tetragonal scandium yttrium aluminum nitride (Sc₂YAlN₄) [P4/mmm] (cell parameters taken from Sc₂InAlN₄) was studied in PBEsol, where its calculated bandgap energy equals 0.00 eV.
Within r2SCAN, ZrWO5 [I4mm] is found to have a calculated bandgap energy of 1.82 eV.
cubic perovskite SnBaO₃ (uniaxial [111] strain of +1%) was studied in vdW-DF2, where its softest optical mode frequency at q = 0 (negative if unstable) equals 101.1 cm^-1.
In experiments on AlN (P63mc), the longitudinal speed of sound is 10.72 km/s (typical polycrystalline ceramic, density 3.23 g/cm3), the transverse speed of sound is 6333 m/s (wurtzite) and the Debye temperature is 1150 K (298 K). wurtzite AlN [P6₃mc] was studied in PBE+D3(BJ), where its longitudinal acoustic velocity (polycrystalline average) equals 10.50 km/s, its polycrystalline transverse sound velocity equals 6.144 km/s and its θD^el equals 929.6 K.
antiperovskite ZnCo₃C was studied in r2SCAN, where its net magnetic moment μ equals 0.92 μB/atom.
Within HSE06, tetragonal TiSi₃O₈ [P-4m2] (Pmm2 site ordering) is found to have a calculated bandgap energy of 6.03 eV.
monoclinic barium copper arsenide (BaCu₂As₂) [C2/m] was studied in PBE, where its average volume per atom equals 21.0 Å3/atom.
Within WC, trigonal Al₄Hf₈CN₃ [P-3m1] (remark: doubtful: it includes the strain energy of another functional's geometry) is found to have a heat of formation of -1.17 eV/atom.
Within RPBE, monoclinic hafnium vanadium oxide (HfVO₄) [Pc] is found to have a largest local magnetic moment (spin contribution) of 1.020 μB.
Within PET-OMAD-S (machine-learned potential), tetragonal InTe [I4/mcm] (uniaxial [110] strain of -2.25%) (remark: without LO-TO splitting) is found to have a maximum zone-center phonon frequency (no LO-TO splitting) of 182 cm^-1.
Within PBEsol, Ca2Br3Cl [Pm] (+2.4% uniaxial strain along [001], other dimensions held) is found to have a directional harmonic mean hole mass ⟨1/mh*⟩⁻¹ of 1.539 m_e, a strain-induced change in total energy of 1.384 meV per atom and a tension-positive uniaxial stress of 0.776 GPa.
Within PBE, orthorhombic intermetallic YCoGa [Pnma] is found to have an average volume per atom of 17.9 Å3/atom.
monoclinic scandium indium aluminum nitride (Sc₂In₃AlN₆) [Pm] was studied in LDA (remark: doubtful: it includes the strain energy of another functional's geometry), where its heat of formation equals -0.93 eV/atom.
orthorhombic barium strontium hafnium oxide (BaSrHf₂O₆) [Pmm2] was studied in r2SCAN, where its calculated bandgap energy equals 4.23 eV.
Within PBEsol, rhombohedral zirconium tin sulfide (ZrSn₃S₈) [R-3m] (uniaxial [0001] strain of +3.6%) is found to have an average volume per atom of 23.7 Å3/atom.
Experiment gives Si (Fd-3m) a highest zone-centre phonon of 520 cm⁻¹ (diamond cubic, single crystal, micro-Raman). Within WC, diamond cubic Si (remark: without LO-TO splitting) is found to have a maximum zone-center phonon frequency (no LO-TO splitting) of 509 cm^-1.